First-principles data

| Crystal | Symmetry | Case | Functional | Remark | Result | observed |
|---|---|---|---|---|---|---|
| tetragonal Pt2Pd | I4/mmm | - | r²SCAN-L | - | mean density of states in a window of roughly ±0.4 eV centred on E_F 1.570 states/eV per atom | - |
| Sc3As2Te | P63/mmc | neutral Te-on-Sc antisite (next to 3 As and 3 Te), 48-atom cell | HSE06 | - | mean density of states in a window of roughly ±0.4 eV centred on E_F 0.274 states/eV per atom | - |
| trigonal Ti2Ta2AlC3 | P3m1 | N atom occupying a C lattice site (site 2 of 6), x_N = 4.17% | r2SCAN | - | lattice parameter along the a axis 3.094 angstrom; lattice constant c 23.84 angstrom; average bond length at the dopant site (6 nearest neighbors) 2.157 angstrom; relative change in volume per atom -0.178 % | - |
| orthorhombic perovskite lanthanum yttrium oxide(001) slab | - | t_film = 5.8 Å | HISS | - | theoretical direct band gap 5.055 eV | - |
| A15 V3Al | - | Cr atom occupying an Al lattice site, 1 in every 8 substituted | BEEF-vdW | - | mean density of states in a window of roughly ±0.4 eV centred on E_F 1.381 states/eV per atom; net magnetic moment of the simulation cell (spin only) 0.004 μ_B; highest spin moment of any atom 0.001 μ_B | - |
| cubic Cs2LiTlCl6 | Fm-3m | Pb atom occupying a Li lattice site, 1 in every 4 substituted | PBEsol | doubtful | substitution energy E_sub 1.8 eV | - |
| NiAs-type titanium monoselenide(11-20) slab | P63/mmc | t_film = 5.0 Å | r²SCAN+SOC | - | mean density of states in a window of roughly ±0.2 eV centred on E_F 0.936 states/eV per atom | - |
| La2Ga2Sn | P4/mbm | neutral La-on-Ga antisite, 30-atom cell | r2SCAN | - | maximum host-atom displacement 0.346 angstrom | - |
| orthorhombic zinc diphosphide (ZnP2) | Pna21 | - | mBJ | - | electron effective mass 0.53 mₑ | - |
| Nb2WCrC2 | P4mm | neutral C interstitial, 24-atom cell | LAK | - | mean density of states in a window of roughly ±0.4 eV centred on E_F 0.470 states/eV per atom | - |
| Rh3NiGa2 | P-3m1 | - | r2SCAN | - | mean density of states in a window of roughly ±0.2 eV centred on E_F 0.491 states/eV per atom; spin polarization P close to the Fermi level -61.04 %; highest spin moment of any atom 1.043 μ_B | - |
| orthorhombic In8PCAs6 | Amm2 | intermediate pair | r2SCAN | - | lattice parameter along the a axis 8.380 angstrom; b lattice parameter 8.383 angstrom; lattice constant c 23.93 angstrom; shortest C···C pair distance d_min 6.026 angstrom | - |
| HfFePdAl | I-4m2 | neutral Pd vacancy, 32-atom cell, from the pure elements | r2SCAN | doubtful: the run may have ended in a false, metastable or unconverged electronic or spin state | E_f 2.2 eV | - |
| NiCu3 | P4/mmm | - | HISS | - | mean density of states in a window of roughly ±0.2 eV centred on E_F 0.305 states/eV per atom; ⟨v_F⟩ 9.256 10⁵ m/s | - |
| tetragonal YRuPO | P4/nmm | neutral O monovacancy, vs. pure elements, 32 atoms/cell | r2SCAN | - | E_f 5.8 eV | - |
| La2PdZnO6 | R-3 | neutral Pd-on-La antisite, 30-atom cell, from the pure elements | PBEsol | - | E_f 9.8 eV | - |
| orthorhombic V2WFe4Ga | Pmmm | - | r2SCAN | doubtful | ρ_calc 9.256 g/cm³; average nearest-neighbor distance ⟨d_NN⟩ 2.542 angstrom; lattice parameter along the a axis 3.046 angstrom; b lattice parameter 4.148 angstrom; lattice constant c 8.217 angstrom; average bond length from V to its 8 closest atoms 2.565 angstrom | - |
| orthorhombic Zr6Sc2Si | Immm | - | MS-B86bl | doubtful: it includes the strain energy of another functional's geometry | ΔE_mix vs. I4/mmm Sc8Si and I4/mmm Zr8Si 0.354 meV/atom | - |
| BaRuP | P4/nmm | (100) surface, 6.0 Å film | r2SCAN | - | average nearest-neighbor distance ⟨d_NN⟩ 2.580 angstrom; height difference between the highest and lowest nuclei in the film 4.829 angstrom; closest atom–atom distance 2.278 angstrom | - |
| YAsS | Pnma | (010) surface, 7.5 Å film | LDA | - | E_vac − E_CBM 4.6 eV | - |
| tetragonal Ta2Mo5(101) slab | I4/mmm | t_film = 9.4 Å | SOGGA | - | work function 3.7 eV | - |
| Hf3Zr3CN3 | Cm | Bi substituting for Hf (next to 3 N), 1 in 9 | PBEsol | - | mean density of states in a window of roughly ±0.4 eV centred on E_F 0.454 states/eV per atom | - |
| Zr3Ti2Ag | P4/mmm | (101) surface, 11.9 Å film | r2SCAN | - | E_surf 1.8 J m-2 | - |
| rutile stannic oxide | - | - | PBEsol | doubtful | relative permittivity ε_r (electronic contribution, averaged over directions) 4.630; polarization-averaged long-wavelength refractive index 2.152 | electronic permittivity = 3.9 (rutile), refractive index = 1.997 (at 589 nm) |
| orthorhombic ZrTiSi2(100) slab | Pmn21 | t_film = 5.6 Å | r2SCAN | - | work function 3.9 eV | - |
| tetragonal Ca3Mg2Al(110) slab | P4/mmm | t_film = 5.4 Å | HSE06 | - | work function 3.0 eV | - |
| tetragonal MnCo5Ga4(101) slab | P4/mmm | t_film = 11.1 Å | r2SCAN | doubtful | work function 4.1 eV | - |
| hexagonal CsCoF3 | P63/mmc | - | r²SCAN+rVV10 | - | V/N 17 Å³ per atom | CsCoF3 (R-3m): volume = 16.69 Å³/atom (diffraction) |
| HfTi4C2N3 | I4mm | Zr substituting for Hf, 1 in 5 | r²SCAN+SOC | - | substitution energy E_sub 0.2 eV | - |
| tetragonal ZrAg5(110) slab | P4/mmm | t_film = 4.1 Å | r²SCAN+SOC | doubtful: it includes the strain energy of another functional's geometry | E_surf 1.2 J m-2 | - |
| rhombohedral Zr2Ti3Ir | R-3m | Hf atom occupying a Zr lattice site, 1 in every 8 substituted | HSE06 | - | mean density of states in a window of roughly ±0.4 eV centred on E_F 0.913 states/eV per atom | - |
| tetragonal copper aluminate (CuAl2O4) | I41/amd | - | SCAN+rVV10 | - | mean density of states in a window of roughly ±0.4 eV centred on E_F 0.424 states/eV per atom; spin polarization P close to the Fermi level -97.22 %; highest spin moment of any atom 0.672 μ_B | - |